According to PBE, CuBS2 in I-42d has a shear modulus G of 64 GPa and a Young's modulus (Y) of 162 GPa.
At the r2SCAN level, Na2H(BH4) in #26 shows a shear modulus G of 6.1 GPa and a Young's modulus (Y) of 16 GPa.
At the r²SCAN+rVV10 level, ordered HoOBr0.6Cl0.4 in #85 shows a shear modulus G of 17 GPa and a Young's modulus (Y) of 45 GPa.
According to r²SCAN+rVV10, AuSiAs in Cc has a shear modulus G of 46 GPa and a Young's modulus (Y) of 119 GPa.
According to r2SCAN, LiBiCl4 in #88 has a shear modulus G of 10 GPa and a Young's modulus (Y) of 28 GPa.
As measured, MnF2 (P42/mnm) has a shear modulus of 30.8 GPa (rutile, 298 K, Hill average from single-crystal elastic constants, ultrasonic pulse). At the r²SCAN+U level, rutile MnF2 in P42/mnm shows a shear modulus G of 30 GPa and a Young's modulus (Y) of 81 GPa.
According to r2SCAN, YRu2As2 in I4/mmm has a shear modulus G of 70 GPa and a Young's modulus (Y) of 181 GPa.
As measured, MgSiN2 (Pna21) has a shear modulus of 113 GPa (powder) and a Young's modulus of 281 GPa (powder). According to PBE, orthorhombic MgSiN2 in #33 has a shear modulus G of 104.7 GPa and a Young's modulus (Y) of 261 GPa.